Calculations on carbon on the nitrogen site (C_N) (site 2 of 2) in yttrium scandium nitride YSc2N3 (#12) (1/15 substitution) with DFT-PBEsol yield a lattice constant a of 5.679 Å, a lattice constant b of 9.794 Å, a lattice constant c of 3.258 Å, a mean distance from the doped site to its 6 nearest neighbours of 2.334 Å and a change in volume per atom of 0.720 %.

Calculations on the (11-20) surface of InGaN2 (R-3m) (9.4 Å film) with WC yield a computed band gap of 0.00 eV. When In0.5Ga0.5N (alloy, wurtzite, P63mc) is measured, the band gap is 1.75 eV (film, 295 K, optical absorption).

Calculations on an intermetallic ScVAl2(110) slab (#47) (4.6 Å thick film) with DFT-PBEsol yield a surface energy of 1.49 J/m2.

With PBE0, we obtain for lanthanum on the barium site (La_Ba) in orthorhombic barium dihydride (1/8 substitution) (remark: doubtful) a net spin moment of the cell of 0.250 μB and a largest spin moment on one atom of 0.008 μB.

Calculations on Hf4C3N (#221) with DFT-PBEsol yield a density of states within about 0.4 eV of the Fermi level of 0.194 states/eV per atom.

Calculations on a 2D slab of BiSbSeTe2 (#12) (1 layer thick) with PBE+D3(BJ) yield a mean distance to the nearest neighbour of 2.984 Å, a height between the outermost atoms of 7.193 Å, a lattice constant a of 4.215 Å and a lattice constant b of 7.313 Å.

Calculations on chalcopyrite CuGaSe2 (I-42d) with PBE+D3(BJ) yield a computed widest gap near the Fermi level of 0.202 eV and a computed gap between filled and empty levels of 0.202 eV. When CuGaSe2 (I-42d) is measured, the band gap is 1.68 eV (chalcopyrite).

Calculations on Cd2SSe (P4/mmm) with DFT (r2SCAN) yield a lattice constant a of 3.947 Å, a lattice constant c of 5.575 Å, a density of 6.420 g/cm³, a mean distance to the nearest neighbour of 2.788 Å and a mean distance from Cd to its 6 nearest neighbours of 2.790 Å.

With DFT (r2SCAN), we obtain for a CsCl-type thallium monoiodide(110) slab (#221) (14.9 Å thick film) a mean distance to the nearest neighbour of 3.577 Å, a distance between the film's outermost nuclei of 11.95 Å and a shortest distance between two atoms of 3.516 Å.

Calculations on NaBiTe2 (R3m) with DFT-PBEsol yield a lattice constant a of 5.242 Å, a lattice constant c of 20.03 Å, a density of 5.092 g/cm³, a mean distance to the nearest neighbour of 2.930 Å and a shortest distance between two atoms of 2.808 Å.

With DFT (r2SCAN), we obtain for a neutral arsenic-on-antimony antisite (As_Sb) (site 2 of 4) in In3Al3As2Sb4 (#156) (48-atom host supercell) a mean outward shift of the defect site's first shell of neighbours of -0.124 Å and a largest shift of a host atom of 0.144 Å.

With PW91, we obtain for diamond cubic elemental silicon a bulk modulus of 89 GPa. When Si (Fd-3m) is measured, the bulk modulus is 97.8 GPa.

Calculations on the hafnium tin titanium oxide HfSnTi2O8 (#5) with DFT-PBE yield a computed band gap of 2.33 eV.

With DFT-PBE, we obtain for CsCrAsPTe7 (#1) (remark: doubtful: the run may have ended in a false, metastable or unconverged electronic or spin state) a largest spin moment on one atom of 1.102 μB and an energy of mixing from CsCrP2Te7 and CsCrAs2Te7 in the C2 structure of 22.39 meV/atom.

Calculations on a Cd4As2S(11-20) slab (#156) (11.1 Å thick film) with DFT-PBEsol yield a computed band gap of 0.49 eV.

With r2SCAN+D3(BJ)-ATM, we obtain for a neutral molybdenum monovacancy (V_Mo) (next to 8 Mo) in intermetallic TiMo6 (#2) (28-atom host supercell) a density of states within about 0.4 eV of the Fermi level of 0.728 states/eV per atom.

With DFT-PBEsol, we obtain for antimony on the sulfur site (Sb_S) in orthorhombic germanium(II) sulfide (1/16 substitution) a lattice constant a of 10.23 Å, a lattice constant b of 3.677 Å, a lattice constant c of 4.244 Å, a mean distance from the doped site to its 3 nearest neighbours of 2.723 Å and a change in volume per atom of 1.779 %.

Calculations on Ca3CdC4O12 (#2) with DFT (r2SCAN) yield a mean electron effective mass of 1.00 m_e.

With PBE+D3(BJ), we obtain for Cl substituting for Se in WSSe (P-3m1) (1 in 8) a lattice constant a of 3.199 Å, a lattice constant c of 12.52 Å, a mean distance from the doped site to its 3 nearest neighbours of 2.518 Å and a change in volume per atom of -0.629 %.

With DFT (LDA), we obtain for Ta substituting for Mo in WMoSTe3 (P3m1) (1 in 4) (remark: doubtful) a net spin moment of the cell of 0.110 μB and a largest spin moment on one atom of 0.015 μB.

With DFT-PBE, we obtain for oxygen on the nitrogen site (O_N) (site 4 of 6) in ordered Hf0.5Ti0.5N (#156) (5.56% O substitution) a density of states within about 0.4 eV of the Fermi level of 0.366 states/eV per atom.

With DFT-PBEsol, we obtain for an ordered Sn0.5Ge0.5Te(010) slab (#8) (6.4 Å thick film) an ionization energy of 4.52 eV.

Calculations on the neutral lithium interstitial (Li_i) in strontium copper oxide SrCu2O3 (#65) (36-atom cell, μi = μi(pure element)) with DFT (r2SCAN) yield a formation energy of -1.31 eV.

Calculations on Mg3CdSSeTe2 (#25) with HSE03 (remark: doubtful: it includes the strain energy of another functional's geometry) yield an energy of mixing from Cd4SSeTe2 and Mg4SSeTe2 in the Pmm2 structure of 4.344 meV/atom.